## KPbAs (P63/mmc, #194)
PBEsol results
N(E) within ~0.2 eV of EF: 0.559 states/eV per atom

## delta′-niobium nitride, under biaxial strain of +2% in the (0001) plane, other dimensions fixed
PBEsol results
N(E) within ~0.2 eV of EF: 0.224 states/eV per atom
mean Fermi speed: 4.710 10⁵ m/s
isotropically averaged Drude plasma energy: 3.527 eV
Drude ħω_p (ab-plane component): 3.278 eV
ωp ∥ c: 3.979 eV
⟨ρλ⟩ (orientational average): 19.78 10⁻¹⁶ Ω m²
measured: NbN (Fm-3m): plasma energy 7.17 eV (film, 295 K, Drude-Lorentz fit to published optical spectra), plasma energy 8.89 eV (film, Drude-Lorentz fit to a published dielectric function)

## MgCu2-type BaRh2
PBEsol results
N(E) within ~0.2 eV of EF: 1.289 states/eV per atom
isotropically averaged Drude plasma energy: 3.787 eV
⟨ρλ⟩ (orientational average): 9.746 10⁻¹⁶ Ω m²

## MoZr3N4 (P-6m2, #187), lattice fixed to that of HfZr3N4
LDA results
N(E) within ~0.2 eV of EF: 0.566 states/eV per atom

## fluorite-type platinum dialuminide (Fm-3m, #225), under biaxial strain of +4.5% in the (110) plane, other dimensions fixed
PBEsol results
N(E) within ~0.2 eV of EF: 0.415 states/eV per atom
mean Fermi speed: 9.544 10⁵ m/s
isotropically averaged Drude plasma energy: 7.681 eV
⟨ρλ⟩ (orientational average): 8.604 10⁻¹⁶ Ω m²
average of the two in-plane principal stresses (tension taken as positive): 11.02 GPa

## NbRu2Al (Fm-3m, #225), 9 GPa
PBEsol results
N(E) within ~0.2 eV of EF: 0.089 states/eV per atom
modulus of rigidity (Hill average): 138.2 GPa
isotropic Young's modulus in the Voigt–Reuss–Hill (VRH) scheme: 357.8 GPa
C11: 484.4 GPa
C12: 192.0 GPa
C44: 133.2 GPa

## ordered W0.5Mo0.5Si2 (Cmmm, #65)
PBEsol results
N(E) within ~0.2 eV of EF: 0.084 states/eV per atom
modulus of rigidity (Hill average): 195.6 GPa
isotropic Young's modulus in the Voigt–Reuss–Hill (VRH) scheme: 455.5 GPa
isotropically averaged Drude plasma energy: 2.604 eV
⟨ρλ⟩ (orientational average): 48.88 10⁻¹⁶ Ω m²
Poisson's ratio (Hill): 0.165

## RuRhAgAl (F-43m, #216)
PBEsol results
N(E) within ~0.2 eV of EF: 1.165 states/eV per atom
mean Fermi speed: 2.900 10⁵ m/s
modulus of rigidity (Hill average): 67.39 GPa
isotropic Young's modulus in the Voigt–Reuss–Hill (VRH) scheme: 182.2 GPa
C11: 244.0 GPa
C12: 185.3 GPa

## AuInSn (P4/nmm, #129)
rSCAN results
N(E) within ~0.2 eV of EF: 0.367 states/eV per atom

## W3Cu (Pm-3m, #221)
revPBE results
N(E) within ~0.2 eV of EF: 0.546 states/eV per atom
mean Fermi speed: 6.058 10⁵ m/s

## PdAg2Sn (Fm-3m, #225)
WC results
N(E) within ~0.2 eV of EF: 0.348 states/eV per atom
mean Fermi speed: 9.325 10⁵ m/s

## YAu2 (I4/mmm, #139), lattice fixed to that of ScAu2
r2SCAN results
N(E) within ~0.2 eV of EF: 0.310 states/eV per atom
mean Fermi speed: 7.188 10⁵ m/s